- AlIn2GaO6 [R3, No. 146]: MACE-MPA-0+D3(BJ) (machine-learned potential) formation enthalpy -2.20 eV per atom
- NiO [R-3m]: LAK largest atomic spin magnetic moment 1.602 Bohr magnetons; vs experiment: ordered moment = 1.8 μB (NaCl type, rhombohedrally distorted, for Ni)
- In2Al3As3Sb2 [P1, No. 1], cell parameters taken from Ga2Al3As3Sb2: PBEsol mean NN distance 2.488 Å, mean distance d_avg of the 4 nearest atoms from the In site 2.635 Å
- CdInAlO4 [Imma, No. 74], (001) biaxial strain, ε = +2.4%: PET-OMat-S (machine-learned potential) strain energy 6.473 meV atom⁻¹, average in-plane stress (tensile positive) 3.345 GPa
- wurtzite cadmium oxide: PBE V/N 17.1 Å³ per atom; vs experiment: CdO (Fm-3m): volume = 12.95 Å³/atom (diffraction)
- NaSb [F-43m, No. 216]: PBE+D3(BJ) formation enthalpy 0.70 eV per atom; vs experiment: NaSb (P21/c): formation enthalpy = -62.75 kJ/mol (298.15 K, National Bureau of Standards selected value)
- VSnS4, sheet, -0.75% biaxial strain in its plane: PBEsol net magnetic moment μ 0.11 μB per atom
- ordered InP0.75As0.25 [Amm2, No. 38]: LDA (remark: doubtful: the gap is so narrow that the bands may be inverted) electron effective mass 0.02 m_0
- Na3Li3Sb2 [P3m1]: PBEsol calculated E_g 0.87 eV
- MgIn3 [Pm-3m]: LDA density of states N(E) averaged over approximately E_F ± 0.2 eV 0.375 states/eV per atom, Fermi velocity averaged over the Fermi surface 13.01 10⁵ m/s
- gamma-CuI [F-43m]: SevenNet-0+D3(BJ) (machine-learned potential) V/N 26.4 Å³ per atom; vs experiment: volume = 27.74 Å³/atom (diffraction)
- InGaS2 [P63mc]: LDA lowest Γ-point phonon frequency excluding acoustic modes (imaginary reported as negative) 26.06 1/cm
- NbWTe4, freestanding sheet: PBE density of states N(E) averaged over approximately E_F ± 0.2 eV 0.658 states/eV per atom
- K4Cd2CS2 [P4/mmm, No. 123], pressurized to 1 GPa: revPBE density of states N(E) averaged over approximately E_F ± 0.2 eV 0.519 states/eV per atom
- GeBi3SbTe7 [P3m1, No. 156]: PBE0@PBE calculated E_g 1.07 eV
- CdZn2O3 [Cm, No. 8]: PBE calculated minimum direct band gap 0.145 eV
- Pb3Sn2ZnS6 [P4mm, No. 99], pressurized to 1.5 GPa: r2SCAN volume change -3.099 %
- InCuO [C2/c, No. 15]: r2SCAN shortest In–neighbor distance in the first coordination shell 2.354 Å, maximum first-shell In–neighbour separation r_max 2.396 Å
- Cu [Fm-3m]: LDA density of states N(E) averaged over approximately E_F ± 0.2 eV 0.288 states/eV per atom, Fermi velocity averaged over the Fermi surface 11.86 10⁵ m/s
- ordered Mg0.5Zn0.5O [P3m1, No. 156], (0001) biaxial strain, ε = +3%: PBEsol (remark: without LO-TO splitting) ω_max(Γ) 513 1/cm
- silica (SiO2) [P1, No. 1]: HSE06@PBE calculated minimum direct band gap 7.488 eV; vs experiment: SiO2 (P42/mnm): optical gap = 8.75 eV (single crystal, 290 K, optical absorption threshold)
- Pb4HgS4Se [Cm]: HSE06@PBE calculated minimum direct band gap 1.365 eV
- PdPt [P4/mmm, No. 123], cell parameters taken from NiPt: PBE density of states N(E) averaged over approximately E_F ± 0.2 eV 1.431 states/eV per atom, Fermi velocity averaged over the Fermi surface 4.091 10⁵ m/s
- ordered Zr0.5Ti0.5Ge [Pmmn, No. 59]: optB88-vdW density of states N(E) averaged over approximately E_F ± 0.2 eV 0.421 states/eV per atom
- BiTlSe2 [R-3m, No. 166]: PET-OMat-S (machine-learned potential) V/N 30.7 Å³ per atom
- MgCdSSe [Pmm2], -3% biaxial strain in the (001) plane: PET-OMAD-S (machine-learned potential) V/N 24.8 Å³ per atom
- zinc-blende mercury selenide [F-43m, No. 216]: PBE+D3(BJ) longitudinal sound speed in the polycrystalline material 2.871 km s⁻¹, aggregate shear-wave velocity V_S 1.257 km s⁻¹, Debye temperature from elastic constants 136.9 K; vs experiment: Debye temperature = 151 K (zincblende, from elastic constants, low-temperature limit)
- w-boron nitride [P63mc, No. 186], uniaxially strained by +3% along [0001]: GW (G0W0 from PBE) calculated minimum direct band gap 9.429 eV; vs experiment: BN (hexagonal (h-BN), P63/mmc): smallest direct gap = 6.4 eV (film, 300 K, photocurrent spectroscopy)
- β-Zr2N2S, uniaxially strained by +1.5% along [1-100]: LDA lattice parameter a 3.606 Å, c 12.58 Å, crystallographic density D_x 5.749 g/cm3, mean NN distance 2.242 Å, shortest Zr–neighbor distance in the first coordination shell 2.111 Å, maximum first-shell Zr–neighbour separation r_max 2.154 Å; vs experiment: unstrained Zr2N2S (P63/mmc): a = 3.611, c = 12.818 Å (diffraction)
- ScInN2 [P4/mmm]: GW (G0W0 from PBE) calculated minimum direct band gap 1.771 eV
- NiAgSn8 [C222, No. 21]: PBEsol density of states N(E) averaged over approximately E_F ± 0.2 eV 0.402 states/eV per atom
- HfTi2VO8 [P2, No. 3], (010) biaxial strain, ε = +0.8%: MACE-MPA-0 (machine-learned potential) V/N 11.1 Å³ per atom